Calculated properties

Calculations on Zr₃Ta₅Si₈ in Pm, No. 6 with GGA-PBEsol yield a volume of 15.8 Å³/atom. With HSE, we obtain for Na4CdAs2 in R-3m (+1.2% biaxial strain in the (0001) plane) a volume of 29.3 Å³/atom. Calculations on Sr₂Ag₂CoO₂Se₂ in I4/mmm, No. 139 with SOGGA11 yield a volume of 18.6 Å³/atom. With r²SCAN, we obtain for 18R-zinc(II) sulfide a volume of 19.5 Å³/atom. When ZnS (8-layer polytype, P63mc) is measured, the volume is 19.71 Å³/atom (diffraction). Calculations on ordered CsCuCdSe₁.₅S₀.₅ in Cm, No. 8 with SevenNet-l3i5 (machine-learned potential) yield a volume of 30.7 Å³/atom. With DFT-LDA, we obtain for Mg₂Ga₂Te₂Se₃ in P-3m1, No. 164 a volume of 25.0 Å³/atom. Calculations on manganese monoxide in Cm, No. 8 with rigid-ion Morse (force field) (remark: doubtful) yield a volume of 14.0 Å³/atom. In the lab, MnO (Fm-3m) shows a volume of 10.99 Å³/atom (diffraction). With SevenNet-0 (machine-learned potential), we obtain for Fe₅Co₂Pd in I-4m2, No. 119 (remark: doubtful: it relaxed to a cell whose proportions differ from the given one's by over 8%) a volume of 11.9 Å³/atom.